{"formula": "rhombohedral K2HgGeI6", "sg": "R3", "case": "Cd(Hg) defect, 1 in 4", "xc": "PBEsol", "ΔE_sub [eV]": -0.86}
{"formula": "rhombohedral Ag3AsO4", "sg": "R3c", "case": "S(O) defect (1-fold site), 1 in 16", "xc": "HSEsol", "calculated max. energy gap near E_F [eV]": 1.473, "calculated HOMO-LUMO energy gap ΔE_HL [eV]": 1.473, "expt.": "Ag3AsO4 (P-43n): optical gap = 1.55 eV (from a Tauc plot for direct transitions, at an unstated temperature, by diffuse reflectance, on a powder)"}
{"formula": "orthorhombic Mg3HgS4", "sg": "Pmn2_1", "xc": "PBEsol", "calculated max. energy gap near E_F [eV]": 2.157, "calculated HOMO-LUMO energy gap ΔE_HL [eV]": 2.157}
{"formula": "orthorhombic ZrNb2C2", "sg": "Immm", "case": "(100) facet, 6.4 Å film", "xc": "BEEF-vdW", "density of states within about 0.2 eV of the Fermi energy [states/eV per atom]": 0.499}
{"formula": "Nb2CuSn", "sg": "P4/mmm", "case": "neutral Cu vacancy, 32-atom cell, from the pure elements", "xc": "r2SCAN", "ΔE_f [eV]": 1.71}
{"formula": "tetragonal Sc3Ru2Au", "sg": "P4/mmm", "case": "(101) facet, 12.3 Å film", "xc": "r2SCAN", "density of states within about 0.2 eV of the Fermi energy [states/eV per atom]": 0.499}
{"formula": "orthorhombic Ti5Ru6Sb", "sg": "Immm", "xc": "PBEsol", "mean atomic volume [Å^3/atom]": 14.4}
{"formula": "trigonal SrCu2Se2", "sg": "P-3m1", "case": "(11-20) facet, 4.1 Å film", "xc": "PET-OMat-S+D3(BJ) (machine-learned potential)", "specific surface energy [J/m^2]": 0.63}
{"formula": "tetragonal IrCo2Pt", "sg": "P4/nmm", "case": "Ag(Pt) defect, 1 in 8", "xc": "PBEsol", "ΔE_sub [eV]": 1.11}
{"formula": "orthorhombic CsNa2H2F", "sg": "Immm", "case": "(010) facet, 11.5 Å film", "xc": "MS1", "remark": "doubtful: it includes the strain energy of another functional's geometry", "specific surface energy [J/m^2]": 0.22}
{"formula": "orthorhombic KCO2H", "sg": "Cmcm", "case": "(100) facet, 8.8 Å film", "xc": "LDA", "specific surface energy [J/m^2]": 0.51}
{"formula": "pyrochlore La2Sn2O7", "case": "As(O) defect (next to 4 La), 1 in 28", "xc": "r2SCAN", "total magnetization of the cell [μ_B]": 1, "maximum site-projected spin moment [μ_B]": 0.447}